Calculated properties

Formula  Symmetry  System  Functional  Result  experimental value
Be₂CaN₂  Pnma, no. 62  -  r2SCAN  volume 9 Å³ per atom  Be2CaN2 (I4/mcm): volume 10.64 Å³/atom (diffraction)
B  Cmce  -  PBE  density 2.81 g/cm³; energy above competing phases 274 meV/atom; cohesive energy 5.98 eV/atom; states at Fermi level 0.04 per eV per atom  B (phase not stated): cohesive energy 590 kJ/mol (enthalpy of atomization); B (α-rhombohedral, R-3m): density 2.46 g/cm³ (293 K)
RbFe2Cl2F5  P21/m  -  HSE06  calculated band gap 4.0 eV  -
aluminum orthoborate  C2/c, no. 15  -  r2SCAN0  energy of formation -3.0 eV per atom  -
CrFe₃O₆  R3, no. 146  transition: Curie  r2SCAN+U fit to orders  Curie-Weiss temperature by the fit to orders -827 K; magnon bandwidth by the fit to orders 99 meV; spin-wave stiffness by the fit to orders 1509 meV Å²  -
ferrous titanate  C2/c, no. 15  -  r2SCAN+U  largest atomic moment 3.33 μB; magnetisation 0.00 T; lead of parallel spins over the best other order -9.6 meV per magnetic atom  FeTiO3 (R-3): ordered moment 4 μB (for Fe, approximate, neutron diffraction)
MoPt₂  Immm, no. 71  -  r2SCAN  energy of formation -0.4 eV per atom  -
AuCs₅Sn₄  I-4, no. 82  -  PBE  net moment 0.0 μB per atom  -
CuFe₂LiTe₄  I-42m, no. 121  -  r2SCAN+rVV10  net moment 0.0 μB per atom  -
NNaZn  F-43m, no. 216  -  PBEsol  energy of formation 0.2 eV per atom  -
CaMg₂Pt  Cmcm, no. 63  -  PBE  density 5.12 g/cm³; energy above competing phases -12 meV/atom; cohesive energy 3.26 eV/atom; states at Fermi level 0.58 per eV per atom  -
CaCdO₆Si₂  C2/c, no. 15  -  HSE06  calculated least direct gap 5.63 eV  -
Heusler AlMn₂V  Fm-3m, no. 225  -  PBEsol  bulk modulus 208 GPa  -
Hg₅Rb₂S₆  F222, no. 22  -  r2SCAN  density 5.67 g/cm³; energy above competing phases 42 meV/atom; cohesive energy 2.18 eV/atom  -
Li3AlF6  Fm-3m  -  PBE0  net moment 0.0 μB per atom  -
FeKTe₂  I-4m2, no. 119  -  r2SCAN+rVV10  density 4.65 g/cm³; energy above competing phases 58 meV/atom; cohesive energy 3.25 eV/atom  -
I₆MnTc  P-62m, no. 189  -  r2SCAN+U+rVV10  calculated least direct gap 0.27 eV  -
silver(I) selenide  Pnma, no. 62  -  r2SCAN+rVV10  net moment 0.0 μB per atom  -
Au₂CaScSi₂  P-6m2, no. 187  -  r2SCAN  volume 19 Å³ per atom  -
Sc2Pt2Ge  P4/mbm  -  r2SCAN  density 10.11 g/cm³; energy above competing phases 174 meV/atom; cohesive energy 5.70 eV/atom; states at Fermi level 0.50 per eV per atom  -
SiSn₂Ti₅  I4/mcm, no. 140  -  r2SCAN  density 6.02 g/cm³; energy above competing phases -29 meV/atom; cohesive energy 4.88 eV/atom; states at Fermi level 0.75 per eV per atom  -
CoLi₃Mn₂O₆  C2, no. 5  -  r2SCAN+U  calculated band gap 1.4 eV  -
Cs₂NaTe₄V  C2, no. 5  -  G0W0@r2SCAN, before the exciton  calculated band gap by G0W0, before the exciton 1.79 eV  -
Ba₆Cd₂Li₂S₉  P-3m1, no. 164  -  HSE06  calculated band gap 2.5 eV  -